DFT results

We ran EAM (force field) on monoclinic NiPdPt₂Fe₂ in Cm, #8 and found that its atomic volume is 13 Å^3/atom. When trigonal Al₂CoTi in P3m1, #156 is calculated with SevenNet-l3i5 (machine-learned potential) (remark: doubtful: it relaxed to a cell whose proportions differ from the given one's by over 8%), the atomic volume is 15 Å^3/atom. When cubic ZrHfPb₂O₆ in Fm3̄m, #225 is calculated with DFT-PBEsol, the atomic volume is 14 Å^3/atom. When monoclinic Ti₅TlS₈ in C2/m, #12 (+1.2% biaxial strain in the (001) plane) is calculated with GFN1-xTB (tight binding), the atomic volume is 18 Å^3/atom. As measured, RbCl (Fm-3m) has a volume of 35.60 Å³/atom (diffraction). We ran DFT-r2SCAN on B1 rubidium chloride and found that its atomic volume is 36 Å^3/atom. Experimentally, ScN (Fm-3m) has a volume of 11.46 Å³/atom (diffraction). We ran MACE-MPA-0 (machine-learned potential) on hexagonal scandium nitride in P6̄m2, #187 and found that its atomic volume is 12 Å^3/atom. We ran DFT-PBE on Y5Si3Ge in P63/mcm and found that its atomic volume is 23 Å^3/atom. We ran DFT-PBEsol on orthorhombic TiHfSi₂ in Pmc2₁, #26 and found that its atomic volume is 16 Å^3/atom. When monoclinic InAl₂YN₄ in P2/m, #10 is calculated with PET-MAD-S 1.6 (machine-learned potential), the atomic volume is 11 Å^3/atom. When monoclinic Cd₂Mg₂Te₃Se in C2, #5 (-1.5% biaxial strain in the (001) plane) is calculated with DFT-PBEsol, the atomic volume is 32 Å^3/atom. As measured, unstrained OsSi (P213) has a volume of 13.22 Å³/atom (diffraction). When FeSi-type OsSi in P213 (+2% biaxial strain in the (111) plane) is calculated with DFT-PBEsol, the atomic volume is 14 Å^3/atom. When IrPt3Al4 in Pm is calculated with DFT-PBE, the atomic volume is 15 Å^3/atom. When monoclinic TiZrN₂ in C2/m, #12 (-4.5% uniaxial strain along [001]) is calculated with DFT-r2SCAN, the atomic volume is 11 Å^3/atom. We ran MACE-MPA-0 (machine-learned potential) on monoclinic WTa₆Ge₇ in C2/m, #12 and found that its atomic volume is 18 Å^3/atom. In the lab, Al (Fm-3m) shows a volume of 16.60 Å³/atom (diffraction). When hexagonal close-packed aluminum is calculated with DFT (LDA), the atomic volume is 16 Å^3/atom. We ran SevenNet-0 (machine-learned potential) on InAlO3 in R3m and found that its atomic volume is 11 Å^3/atom. In the lab, AgCd (Pm-3m) shows a volume of 18.46 Å³/atom (diffraction). We ran DFT-PBEsol on cubic AgCd in Pm3̄m, #221 and found that its atomic volume is 18 Å^3/atom. We ran WC on trigonal BiSn₂Cu₇Ag₂ in P3m1, #156 and found that its atomic volume is 16 Å^3/atom. When tetragonal AgPtFe₆ in P4/mmm, #123 is calculated with PET-OMat-S (machine-learned potential) (remark: doubtful: it relaxed to a cell whose proportions differ from the given one's by over 8%), the atomic volume is 13 Å^3/atom. When tetragonal Al₄GaSb₅ in I4̄, #82 is calculated with PET-OMAD-S+D3(BJ) (machine-learned potential), the atomic volume is 28 Å^3/atom. We ran DFT-PBEsol on monoclinic NbTaC₂ in C2/m, #12 and found that its atomic volume is 11 Å^3/atom. As measured, Au (Fm-3m) has a volume of 16.88 Å³/atom (293 K, diffraction). When tetragonal gold in I4/mmm, #139 is calculated with PET-OMat-S (machine-learned potential) (remark: doubtful: it relaxed to a cell whose proportions differ from the given one's by over 8%), the atomic volume is 18 Å^3/atom. We ran MACE-MPA-0+D3(BJ) (machine-learned potential) on trigonal GaInP₂ in P3m1, #156 and found that its atomic volume is 23 Å^3/atom. We ran PET-OMAD-S+D3(BJ) (machine-learned potential) on trigonal GaAl₂NP₂ in P3m1, #156 (at 4.5 GPa) and found that its atomic volume is 16 Å^3/atom. Experiment gives HfN (Fm-3m) a volume of 11.53 Å³/atom (diffraction). When HfN in P63/mmc is calculated with CHGNet 0.3.0 (machine-learned potential), the atomic volume is 12 Å^3/atom. When rhombohedral K₃SbTe₄ in R3c, #161 is calculated with DFT-PBE, the atomic volume is 41 Å^3/atom. When hexagonal Zr₂SiO₃ in P6̄m2, #187 is calculated with DFT-PBE, the atomic volume is 14 Å^3/atom. Measurements on Ir (Fm-3m) find a volume of 14.15 Å³/atom (diffraction). When fcc iridium in Fm3̄m, #225 is calculated with WC, the atomic volume is 14 Å^3/atom. When cubic HgNdMgNa in F4̄3m, #216 (+2% uniaxial strain along [001]) is calculated with SevenNet-l3i5 (machine-learned potential) (remark: not the ground state), the atomic volume is 27 Å^3/atom. We ran DFT-r2SCAN on ThNi2P2 in P4/nmm and found that its atomic volume is 15 Å^3/atom. We ran PET-OMat-S+D3(BJ) (machine-learned potential) on monoclinic vanadium(II) chloride in C2/m, #12 (remark: doubtful: it relaxed to a cell whose proportions differ from the given one's by over 8%) and found that its atomic volume is 21 Å^3/atom. We ran PET-MAD-S 1.6 (machine-learned potential) on orthorhombic SnAuNi₂ in Cmcm, #63 and found that its atomic volume is 14 Å^3/atom.